Nb3B4 (space group #71), +0.8% biaxial strain in the (010) plane / DFT-r2SCAN / volume 10.6 Å³/atom; vs lab value: unstrained Nb3B4 (Immm): volume = 10.97 Å³/atom (diffraction)
CdZn4O5 (space group #139) / DFT-PBEsol / volume 10.5 Å³/atom
Ca2IrGaO6 (space group #12) / OFR2 / volume 11.3 Å³/atom
Mg5Ni6Al (space group #71) / EAM (force field) / volume 16.7 Å³/atom
Mn2IrO4 (space group #10) / DFT-PBEsol / volume 10.8 Å³/atom
Cu2CdPbS3Te (space group Cm) / DFT-HSE06 / volume 24.2 Å³/atom
Sr2PdGa3 (space group P63/mmc) / BEEF-vdW / volume 22.8 Å³/atom
F (space group #64), at 2 GPa / rVV10 / volume 11.9 Å³/atom
Lu3ZnN (space group #123) / WC / volume 18.4 Å³/atom
BaAuGa (space group Pnma) / DFT-r2SCAN / volume 25.9 Å³/atom
Cu3AsSeS3 (space group #8) / DFT-PBEsol / volume 18.7 Å³/atom
MnPd3Ni4 (space group I4/mmm) / HISS (remark: doubtful) / volume 13.8 Å³/atom